Computed values

| compound | symmetry | system | functional | remark | result | expt. |
|---|---|---|---|---|---|---|
| C12H8AuN5O3 | C2 | - | LDA | doubtful: it includes the strain energy of another functional's geometry | formation energy per atom -0.04 eV per atom | - |
| Te2O2SeS | Pm | +1% biaxial strain in the (001) plane | CAM-B3LYP | - | strong-absorption edge at α = 10 × 10⁴ cm⁻¹ 5.332 eV; reflectance at 589 nm 19.19 %; refractive index at 589 nm 2.559; k at 589 nm 0.000; refractive index at 193 nm 4.052; k at 193 nm 1.990 | - |
| tetragonal Cs2KWBrCl5 | I4mm | - | r²SCAN | - | volume per atom 31.8 A^3/atom | - |
| MgZn7O8 | Cm | -0.8% biaxial strain in the (100) plane | PBEsol | - | hole effective mass (harmonic mean over directions) 0.606 m₀; total energy per atom referenced to zero strain 0.867 meV atom⁻¹; average in-plane normal stress (+ tensile, − compressive) -1.371 GPa | - |
| trigonal LaTiNi2Ge2 | P-3m1 | - | PET-OMat-S (machine-learned potential) | - | softest optical mode frequency at q = 0 (negative if unstable) 91.93 cm-1 | - |
| tetragonal U2PN2 | I4/mmm | - | MACE-MPA-0 (machine-learned potential) | - | arithmetic mean of the Voigt and Reuss shear moduli 26.88 GPa; VRH-averaged elastic modulus E 74.71 GPa; C11 227.3 GPa; C12 101.6 GPa; C13 62.50 GPa; C33 148.0 GPa | - |
| rhombohedral Y6WS12 | R-3 | under biaxial strain of -2.4% in the (0001) plane | TASK | - | electron effective mass m* 0.92 m₀ | - |
| monoclinic YInAl2N4 | C2/m | - | r²SCAN | - | elastic-constant Debye temperature T_D 675.4 K | - |
| CaSnTi2O6 | P4mm | - | PBEsol | doubtful | electron effective mass m* 0.87 m₀ | - |
| orthorhombic Ga4Al3Sb4As3 | Imm2 | - | PET-OMat-S (machine-learned potential) | - | volume per atom 27.4 A^3/atom | - |
| trigonal Sn3PtS8 | P-3m1 | - | vdW-DF2 | - | hole effective mass (harmonic mean over directions) 2.385 m₀ | - |
| monoclinic Pb5HgSe6 | C2/m | - | r²SCAN | - | electron effective mass m* 0.18 m₀ | - |
| tetragonal SmSb2O4Cl | P4/mmm | - | PBEsol | - | mean density of states in a window of roughly ±0.2 eV centred on E_F 0.740 states/eV per atom; spin polarisation of the electronic states near the Fermi level 99.95 %; highest spin moment of any atom 4.959 μB | - |
| rhombohedral ScAsO3 | R3m | - | MACE-MPA-0 (machine-learned potential) | - | C44 24.01 GPa; VRH Poisson's ratio 0.317; polycrystalline P-wave velocity 5.858 km s⁻¹; S-wave velocity of the polycrystalline material 3.032 km s⁻¹; elastic-constant Debye temperature T_D 408.3 K | - |
| orthorhombic Pt3Cu2Al | Cmmm | - | HSE06 | - | mean density of states in a window of roughly ±0.4 eV centred on E_F 0.247 states/eV per atom | - |
| cubic Zr4Ag3Pt5Sn4 | P-43m | - | PBEsol | without LO-TO splitting | highest-frequency Γ mode without LO–TO splitting 193 cm-1 | - |
| rhombohedral CdIrF6 | R-3 | - | r2SCAN+D3(BJ) | - | net magnetic moment μ 0.12 μB per atom | - |
| Fe6CN2 | P-31m | at 15 GPa | SOGGA | - | net magnetic moment μ 0.79 μB per atom | - |
| rhombohedral Ba2PbRu3O9 | R-3m | - | SevenNet-l3i5 (machine-learned potential) | - | volume per atom 14.1 A^3/atom | - |
| VZrCN | R3m | - | PBEsol | - | volume per atom 10.4 A^3/atom | - |
| trigonal LiCrTe2 | P-3m1 | - | WC | - | C44 28.69 GPa; highest spin moment of any atom 2.817 μB; VRH Poisson's ratio 0.245; polycrystalline P-wave velocity 3.695 km s⁻¹; S-wave velocity of the polycrystalline material 2.148 km s⁻¹; elastic-constant Debye temperature T_D 252.0 K | ordered moment 2.36 μB (for Cr, 4 K, neutron powder diffraction) |
| monoclinic Cd5SSeTe3 | Cm | - | HSE06 | - | lattice constant a 23.37 Å; cell length b 4.484 Å; lattice parameter c 6.307 Å; mass density 5.509 g/cm3; average nearest-neighbor distance 2.692 Å; lattice angle β of the conventional cell 105.6 deg | - |
| rhombohedral MnAlBSnO6 | R3 | using the HgAlBSnO6 cell parameters | PBEsol | doubtful: a control may not isolate what it is meant to, or may not be quite as described | hole effective mass (harmonic mean over directions) 4.039 m₀ | - |
| rhombohedral OsTlBr6 | R-3m | under uniaxial strain of +0.75% in the [11-20] direction | PBEsol | doubtful | electron effective mass m* 1.04 m₀ | - |